Relaxed structures from a DFT study of Au on In's site in ZnInGaO4 (R3m); ordered model, neutral

They can include metastable forms, forms that only their symmetry keeps from distorting, and reference structures, such as a clean host or a free molecule. Many lattices were held, and may come from another functional.

A supercell with the defect (1 Au, 9 Ga, 8 In, 36 O and 9 Zn atoms), relaxed in r2SCAN:
63
Lattice="-4.9757 -8.6182 0 -9.9514 0 0 3.3171 -3.8303 -8.603" pbc="T T T"
Zn -9.917 -9.539 -8.596
Zn -3.349 -9.593 -8.539
O -8.279 -10.556 -8.051
O -6.616 -7.653 -8.05
O 0.002 -7.602 -8.072
O -4.985 -4.786 -8.061
O 1.675 -4.756 -8.05
O -5.035 -10.597 -8.019
O -1.615 -10.5 -8.029
O -3.334 -7.648 -8.047
O -1.666 -4.8 -8.033
O -3.384 -9.553 -6.172
Ga -4.997 -10.561 -6.071
Ga -8.286 -10.543 -6.081
Ga -11.598 -10.449 -6.098
O -6.641 -9.579 -6.083
O -9.88 -9.519 -6.147
Ga -6.63 -7.658 -6.06
Ga -9.928 -7.621 -6.074
Ga -3.344 -7.645 -6.061
O -8.268 -6.657 -6.093
O -4.993 -6.66 -6.071
O -1.666 -6.722 -6.086
Ga -8.246 -4.756 -6.08
Ga -5.016 -4.763 -6.084
Ga -1.664 -4.813 -6.071
O -6.628 -3.768 -6.09
O -3.344 -3.86 -6.046
O 0.021 -3.88 -6.011
O -11.615 -10.18 -4.255
O -6.635 -7.701 -4.126
O -9.913 -7.591 -4.12
O -3.356 -7.608 -4.115
O -1.669 -4.796 -4.116
O -3.327 -1.951 -4.122
O 0.01 -1.943 -4.12
O -8.161 -4.773 -4.039
O -5.096 -4.77 -4.041
In -13.246 -9.561 -3.089
In -9.972 -9.558 -3.111
In -6.633 -9.597 -3.05
In -9.941 -3.846 -3.067
In -11.611 -6.704 -3.042
In -8.268 -6.745 -2.973
In -5 -6.738 -2.974
Au -6.633 -3.849 -3.023
In -3.326 -3.842 -3.048
O -8.334 -8.726 -1.991
O -4.936 -8.711 -1.985
O -11.603 -8.597 -1.979
O -9.945 -5.727 -1.982
O -3.317 -5.728 -1.975
O -8.181 -2.911 -2.04
O -5.094 -2.907 -2.04
O -1.649 -2.893 -1.988
O -6.638 -6.181 -1.801
Zn -11.61 -8.626 -0.023
Zn -4.97 -8.569 -0.025
Zn -9.95 -5.747 -0.006
Zn -8.279 -2.863 -0.026
Zn -5.007 -2.882 -0.02
Zn -1.635 -2.841 -0.01
Zn -3.32 -0.023 -0.034

A supercell with the defect (1 Au, 25 Ga, 24 In, 100 O and 25 Zn atoms), relaxed in r2SCAN:
175
Lattice="-8.2929 -4.7879 8.603 0 9.5758 8.603 -8.2929 4.7879 -8.603" pbc="T T T"
Ga -9.906 3.866 -6.072
Ga -6.681 3.866 -6.073
O -8.294 4.868 -6.096
Ga -8.294 6.799 -6.11
O -8.294 7.072 -4.258
O -9.818 3.847 -4.039
O -6.769 3.847 -4.039
In -11.585 4.782 -3.062
In -5.002 4.782 -3.062
In -9.925 7.702 -3.09
In -6.662 7.702 -3.09
In -8.293 10.552 -3.064
In -13.256 1.909 -3.041
In -9.926 1.86 -2.988
In -6.661 1.86 -2.988
In -3.331 1.909 -3.041
Au -8.294 4.78 -3.025
O -11.592 2.878 -1.99
O -4.995 2.878 -1.99
O -9.83 5.725 -2.039
O -6.757 5.725 -2.039
O -8.293 8.665 -1.969
O -8.293 2.444 -1.827
Zn -8.293 2.803 0.043
Zn -14.896 2.897 0.004
Zn -11.599 2.855 -0.014
Zn -4.988 2.856 -0.014
Zn -1.691 2.897 0.004
Zn -9.916 5.714 -0.023
Zn -6.671 5.715 -0.023
Zn -13.242 5.765 -0.013
Zn -3.345 5.765 -0.013
Zn -11.585 8.63 -0.017
Zn -8.293 8.628 -0.003
Zn -5.001 8.63 -0.017
O -13.247 1.883 0.548
O -3.34 1.883 0.548
O -11.585 4.778 0.53
O -5.001 4.778 0.53
O -9.948 7.628 0.534
O -6.639 7.628 0.534
O -9.986 1.874 0.6
O -6.6 1.874 0.6
O -8.293 4.733 0.557
O -8.293 10.549 0.58
O -14.871 2.916 2.42
O -1.716 2.916 2.42
Ga -11.631 -0.972 2.541
Ga -8.293 -0.971 2.546
Ga -4.956 -0.972 2.541
O -9.963 -0.031 2.546
O -6.624 -0.031 2.546
Ga -13.267 1.911 2.522
Ga -9.965 1.888 2.548
Ga -6.622 1.888 2.548
Ga -3.32 1.911 2.522
O -8.293 2.837 2.521
O -11.616 2.871 2.531
O -4.971 2.871 2.532
Ga -14.91 4.82 2.506
Ga -11.602 4.781 2.519
Ga -8.293 4.754 2.534
Ga -4.985 4.781 2.519
Ga -1.677 4.82 2.506
O -9.941 5.725 2.5
O -6.645 5.725 2.5
O -13.24 5.762 2.475
O -3.347 5.762 2.475
Ga -9.942 7.641 2.518
Ga -6.644 7.641 2.518
Ga -13.251 7.675 2.515
Ga -3.336 7.675 2.515
O -11.585 8.626 2.509
O -8.293 8.607 2.47
O -5.001 8.627 2.509
Ga -11.585 10.545 2.54
Ga -8.293 10.536 2.546
Ga -5.002 10.545 2.54
O -13.307 -0.015 2.585
O -3.281 -0.015 2.585
O -9.94 11.539 2.552
O -6.647 11.539 2.553
O -11.636 -0.966 4.495
O -8.293 -0.962 4.502
O -4.951 -0.966 4.495
O -13.298 1.913 4.487
O -9.965 1.903 4.496
O -6.622 1.902 4.496
O -3.289 1.913 4.487
O -14.907 4.849 4.456
O -11.616 4.786 4.479
O -8.293 4.764 4.484
O -4.971 4.786 4.479
O -1.679 4.849 4.456
O -9.945 7.629 4.471
O -6.642 7.629 4.471
O -13.264 7.665 4.469
O -3.323 7.665 4.469
O -11.584 10.535 4.495
O -8.293 10.468 4.472
O -5.002 10.535 4.495
In -14.927 8.625 5.544
In -11.609 8.595 5.541
In -4.977 8.595 5.541
In -1.66 8.625 5.544
In -8.293 -2.867 5.571
In -9.965 -0.007 5.569
In -6.622 -0.007 5.569
In -11.628 2.871 5.552
In -8.293 2.86 5.563
In -4.959 2.871 5.552
In -9.955 5.728 5.558
In -6.632 5.728 5.558
In -13.27 5.753 5.557
In -3.317 5.753 5.557
In -8.293 8.582 5.575
O -9.969 -1.916 6.628
O -6.618 -1.916 6.628
O -11.654 0.956 6.614
O -8.294 0.951 6.615
O -4.933 0.956 6.614
O -13.297 3.823 6.61
O -9.962 3.816 6.618
O -6.624 3.816 6.618
O -3.29 3.823 6.61
O -14.93 6.721 6.618
O -11.619 6.683 6.625
O -8.293 6.667 6.627
O -4.968 6.684 6.625
O -1.657 6.721 6.618
O -9.98 9.481 6.636
O -6.607 9.481 6.636
O -13.266 9.566 6.608
O -3.321 9.567 6.609
Zn -8.294 -4.744 8.585
Zn -8.293 0.979 8.588
Zn -9.961 3.842 8.591
Zn -6.626 3.842 8.591
Zn -14.943 6.727 8.587
Zn -11.628 6.701 8.599
Zn -8.293 6.702 8.601
Zn -4.959 6.7 8.599
Zn -1.644 6.727 8.587
Zn -13.276 9.561 8.574
Zn -9.959 9.554 8.6
Zn -6.628 9.554 8.6
Zn -3.311 9.561 8.574
O -8.294 -2.827 9.137
O -9.965 0.043 9.13
O -6.622 0.043 9.13
O -11.629 2.897 9.147
O -8.293 2.899 9.149
O -4.957 2.897 9.147
O -13.3 5.756 9.169
O -9.963 5.756 9.163
O -6.624 5.756 9.163
O -3.287 5.756 9.169
O -14.944 8.638 9.163
O -11.636 8.612 9.184
O -8.293 8.614 9.178
O -4.951 8.612 9.184
O -1.643 8.638 9.163
O -8.293 0.968 11.088
Ga -8.293 2.883 11.119
O -9.961 3.832 11.11
O -6.626 3.831 11.11
Ga -9.959 5.746 11.135
Ga -6.628 5.745 11.135
O -11.626 6.691 11.128
O -8.293 6.691 11.12
O -4.961 6.69 11.128
O -8.293 2.889 13.073
O -9.956 5.754 13.088
O -6.631 5.754 13.088
O -8.293 4.795 15.218

A supercell with the defect (1 Au, 9 Ga, 8 In, 36 O and 9 Zn atoms), relaxed in HSE06:
63
Lattice="-4.9688 -8.6062 0 -9.9376 0 0 3.3125 -3.825 -8.6122" pbc="T T T"
Zn -3.344 -9.59 -8.557
O -8.27 -10.544 -8.054
O -6.608 -7.646 -8.053
O -0.001 -7.597 -8.077
O -4.978 -4.785 -8.066
O 1.67 -4.756 -8.055
O -5.028 -10.585 -8.02
O -1.615 -10.494 -8.028
O -3.331 -7.644 -8.05
O -1.667 -4.796 -8.035
O -3.382 -9.542 -6.169
Ga -8.277 -10.53 -6.086
Ga -4.991 -10.548 -6.075
Ga -11.583 -10.441 -6.104
O -6.635 -9.571 -6.085
O -9.866 -9.509 -6.148
Ga -6.623 -7.651 -6.064
Ga -9.917 -7.615 -6.079
Ga -3.341 -7.638 -6.067
O -8.26 -6.651 -6.092
O -4.988 -6.653 -6.071
O -1.665 -6.716 -6.088
Ga -8.238 -4.756 -6.087
Ga -5.011 -4.761 -6.091
Ga -1.664 -4.809 -6.075
O -6.622 -3.773 -6.094
O -3.345 -3.858 -6.045
O 0.022 -3.878 -6.014
O -11.599 -10.169 -4.265
O -6.628 -7.698 -4.131
O -9.902 -7.583 -4.124
O -3.353 -7.599 -4.12
O -1.668 -4.792 -4.12
O -3.325 -1.953 -4.124
O 0.008 -1.947 -4.123
O -8.141 -4.765 -4.033
O -5.104 -4.763 -4.034
In -6.625 -9.589 -3.06
In -13.228 -9.55 -3.105
In -9.961 -9.547 -3.125
In -11.596 -6.696 -3.053
In -9.927 -3.845 -3.077
In -3.326 -3.841 -3.06
In -8.257 -6.74 -2.984
In -4.997 -6.734 -2.985
Au -6.625 -3.846 -3.032
O -8.159 -2.913 -2.063
O -5.1 -2.91 -2.061
O -8.325 -8.718 -2.007
O -4.929 -8.704 -2.002
O -11.589 -8.587 -1.997
O -9.932 -5.722 -1.998
O -3.315 -5.724 -1.992
O -1.648 -2.895 -2.004
O -6.63 -6.18 -1.816
Zn -11.597 -8.616 -0.034
Zn -4.965 -8.567 -0.034
Zn -13.22 -5.706 -0.001
Zn -9.938 -5.744 -0.012
Zn -8.268 -2.866 -0.035
Zn -5.003 -2.881 -0.027
Zn -1.636 -2.844 -0.019
Zn -3.318 -0.026 -0.041

A supercell with the defect (1 Au, 9 Ga, 8 In, 36 O and 9 Zn atoms), relaxed in PBEsol:
63
Lattice="-4.9748 -8.6167 0 -9.9497 0 0 3.3166 -3.8296 -8.5971" pbc="T T T"
Zn -9.917 -9.543 -8.594
Zn -3.35 -9.596 -8.537
O -8.278 -10.56 -8.051
O -0.001 -7.605 -8.074
O -4.983 -4.791 -8.062
O -5.036 -10.6 -8.017
O -1.617 -10.504 -8.029
O -6.616 -7.655 -8.049
O -3.335 -7.652 -8.045
O -1.667 -4.803 -8.033
O 1.67 -4.76 -8.049
O -3.385 -9.556 -6.175
Ga -4.998 -10.562 -6.068
Ga -11.597 -10.453 -6.099
Ga -8.285 -10.544 -6.079
O -6.643 -9.58 -6.083
O -9.879 -9.522 -6.149
Ga -6.63 -7.659 -6.057
Ga -9.929 -7.625 -6.074
Ga -3.344 -7.649 -6.059
O -8.27 -6.66 -6.091
O -4.992 -6.662 -6.066
O -1.667 -6.726 -6.086
Ga -8.247 -4.76 -6.077
Ga -5.016 -4.766 -6.081
Ga -1.665 -4.817 -6.069
O -6.629 -3.775 -6.095
O -3.346 -3.863 -6.041
O 0.021 -3.883 -6.003
O -11.616 -10.189 -4.256
O -6.637 -7.702 -4.123
O -9.915 -7.595 -4.118
O -3.356 -7.613 -4.113
O -1.671 -4.8 -4.113
O -3.327 -1.953 -4.119
O 0.007 -1.944 -4.117
O -8.155 -4.771 -4.03
O -5.104 -4.768 -4.033
In -13.247 -9.564 -3.088
In -9.973 -9.562 -3.113
In -9.942 -3.85 -3.067
In -6.634 -9.598 -3.048
In -11.611 -6.708 -3.041
In -8.27 -6.747 -2.973
In -5.002 -6.74 -2.974
Au -6.634 -3.852 -3.022
In -3.328 -3.845 -3.047
O -8.335 -8.727 -1.991
O -4.939 -8.711 -1.984
O -11.603 -8.604 -1.981
O -9.947 -5.732 -1.982
O -3.317 -5.734 -1.976
O -8.175 -2.919 -2.044
O -5.103 -2.915 -2.044
O -1.651 -2.897 -1.988
O -6.639 -6.176 -1.804
Zn -4.971 -8.575 -0.025
Zn -9.95 -5.75 -0.008
Zn -8.278 -2.868 -0.032
Zn -5.009 -2.886 -0.025
Zn -1.637 -2.845 -0.012
Zn -6.635 -0.012 -0.028
Zn -3.321 -0.027 -0.036
